Calculated properties

1. Ga1 S9 Sb1 Tb4 (space group Aea2, #41): MS2 V/N 21.8 Å³/atom; vs experiment: volume 21.94 Å³/atom (293 K, diffraction)
2. L12 FePt3: revPBE+D3 V/N 14.2 Å³/atom; vs experiment: volume 14.42 Å³/atom (diffraction)
3. rock-salt SrS (space group Fm-3m): AM05 V/N 27.0 Å³/atom; vs experiment: volume 27.14 Å³/atom (diffraction)
4. Al1 Br3 (space group P21/c, #14): AM05 (remark: it relaxed far from the starting structure) V/N 112.3 Å³/atom; vs experiment: volume 34.16 Å³/atom (293 K, diffraction)